At the r2SCAN+rVV10 level, bismuth ferrite (BiFeO3) (P63cm) shows a shear modulus G of 53 GPa and an elastic modulus (E) of 143 GPa.

According to r²SCAN, Tl6Ba6Hf4IrTa7O36 (P3m1) has a shear modulus G of 108 GPa and an elastic modulus (E) of 271 GPa.

According to GGA-PBEsol, Nb3MnZn2C (Fd-3m) has a shear modulus G of 117 GPa and an elastic modulus (E) of 290 GPa.

At the r²SCAN level, V12Fe5B2 (Cmmm) shows a shear modulus G of 102 GPa and an elastic modulus (E) of 252 GPa.

According to r²SCAN, polonium dioxide (PoO2) (Fm-3m) has a shear modulus G of 83.3 GPa and an elastic modulus (E) of 217 GPa.

According to r²SCAN, CaPtAl2 (Cmcm) has a shear modulus G of 46 GPa and an elastic modulus (E) of 112 GPa.

According to r²SCAN, CoFeTe2 (Pc) has a shear modulus G of 9 GPa and an elastic modulus (E) of 23 GPa.

At the GGA-PBEsol level, Ti5Co2ZnC5 (P4/mmm) shows a shear modulus G of 145 GPa and an elastic modulus (E) of 358 GPa.

At the r²SCAN level, ZrTiCrMn3 (P63mc) shows a shear modulus G of 71 GPa and an elastic modulus (E) of 154 GPa.

According to r²SCAN, HfTiCr3As5 (R3m) has a shear modulus G of 71 GPa and an elastic modulus (E) of 175 GPa.

According to r²SCAN, LaCoSi (P4/nmm) has a shear modulus G of 35 GPa and an elastic modulus (E) of 84 GPa.

According to r²SCAN, magnesium fluoride (MgF2) (Pbcn) has a shear modulus G of 53 GPa and an elastic modulus (E) of 136 GPa. Experiment gives MgF2 (P42/mnm) a shear modulus of 54.7 GPa (298 K, ultrasonic pulse superposition) and a Young's modulus of 114.37 GPa (ceramic, Irtran 1, hot-pressed).

At the r2SCAN+rVV10 level, Ga4Bi3As (P-43m) shows a shear modulus G of 27 GPa and an elastic modulus (E) of 69 GPa.

According to r²SCAN, RuB2 (Pmmn) has a shear modulus G of 181 GPa and an elastic modulus (E) of 451 GPa. Experimentally, RuB2 (Pmmn) has a Young's modulus of 366 GPa (polycrystal, nanoindentation).

At the r2SCAN+U level, Fe3SnO5F3 (Pm) shows a shear modulus G of 72 GPa and an elastic modulus (E) of 188 GPa.

According to r2SCAN+rVV10, BaYAgTe3 (Cmcm) has a shear modulus G of 21 GPa and an elastic modulus (E) of 53 GPa.

According to r²SCAN, BeThN2 (I-42d) has a shear modulus G of 55 GPa and an elastic modulus (E) of 147 GPa.

According to r²SCAN, Er2MoO5 (P4/m) has a shear modulus G of 71 GPa and an elastic modulus (E) of 186 GPa.

At the r²SCAN level, TaW7Si16 (I4/mmm) shows a shear modulus G of 190.6 GPa and an elastic modulus (E) of 448 GPa.

At the r²SCAN level, Na3Co4Sn13 (Pm-3n) shows a shear modulus G of 25 GPa and an elastic modulus (E) of 66 GPa.

According to r²SCAN, magnesium orthosilicate (Mg2SiO4) (P-3m1) has a shear modulus G of 74 GPa and an elastic modulus (E) of 186 GPa. In the lab, Mg2SiO4 (Pnma) shows a Young's modulus of 198 GPa (296 K, from the bulk modulus and Poisson's ratio measured by Chung). In the lab, Mg2SiO4 (wadsleyite (β)) shows a shear modulus of 114 GPa (single crystal, 298 K, isotropic aggregate value).

At the r2SCAN+rVV10 level, GdHBr (R3m) shows a shear modulus G of 25 GPa and an elastic modulus (E) of 65 GPa.

According to r2SCAN+U, MgFe4O5 (P-1) has a shear modulus G of 69 GPa and an elastic modulus (E) of 181 GPa.

According to r²SCAN, ordered Mg0.5Zn2.5Ir (P4/mmm) has a shear modulus G of 57.4 GPa and an elastic modulus (E) of 153 GPa.

According to r2SCAN+U+rVV10, Mn(O2)(SO4)·7H2O (P-1) has a shear modulus G of 11 GPa and an elastic modulus (E) of 30 GPa.

At the r2SCAN+U level, Cu8Fe2O7 (C2) shows a shear modulus G of 15 GPa and an elastic modulus (E) of 40 GPa.

At the r2SCAN+U+rVV10 level, Tl3FeI5 (Pmma) shows a shear modulus G of 9 GPa and an elastic modulus (E) of 23 GPa.

According to r²SCAN, CrWN2 (Cmcm) has a shear modulus G of 124.5 GPa and an elastic modulus (E) of 323 GPa.

At the r²SCAN level, CaMoO3 (P-1) shows a shear modulus G of 59 GPa and an elastic modulus (E) of 157 GPa.

At the r²SCAN level, Fe4CoB3 (I4/mcm) shows a shear modulus G of 136 GPa and an elastic modulus (E) of 339 GPa.

At the r²SCAN level, Mo2MnB4 (Immm) shows a shear modulus G of 167 GPa and an elastic modulus (E) of 414 GPa.

According to r2SCAN+U, flinkite (Mn3(AsO4)(OH)4) has a shear modulus G of 33 GPa and an elastic modulus (E) of 85 GPa.